DFT results

As measured, GaN (P63mc) has a volume of 11.52 Å³/atom (diffraction). Stillinger-Weber (force field) predicts that beta-GaN has a volume of 11.5 Å³ per atom. As measured, In (I4/mmm) has a mean surface energy of 0.674 J/m² (high temperature, near melting point). DFT-PBE predicts that the (001) surface of In [I4/mmm] (4.3 Å film) (remark: doubtful: it includes the strain energy of another functional's geometry) has a surface energy of 0.43 J/m². DFT (r2SCAN) predicts that a La atom occupying a Ba lattice site in BaPtSi3 [I4mm] (1 in every 5 substituted) has a substitution energy of -1.25 eV. DFT-PBEsol predicts that the (1 1 0) facet of FeIrAl2 [Fm-3m] (t_film = 8.3 Å) has a mean distance to the nearest neighbour of 2.511 Å, a distance between the film's outermost nuclei of 6.439 Å and a shortest distance between two atoms of 2.495 Å. SevenNet-0 (machine-learned potential) predicts that PdPt2Co3O6 [C2/m] has a volume of 11.7 Å³ per atom. DFT-PBEsol gives the (1 0 0) facet of ordered Mg0.6Zn0.4O [C2/m] (t_film = 17.3 Å) an electron affinity of 3.94 eV. MACE-MPA-0 (machine-learned potential) predicts that a neutral Ga-on-In antisite (site 2 of 3) in ordered In0.5Ga0.5Sb [P3m1] (36-atom supercell, referenced to the pure elements) has a formation energy of -0.11 eV. DFT-PBEsol predicts that a neutral C-on-Si antisite (site 2 of 4) in Si6C5Ge [Pmm2] (48-atom host supercell) has a density of states within about 0.4 eV of the Fermi level of 0.074 states/eV per atom.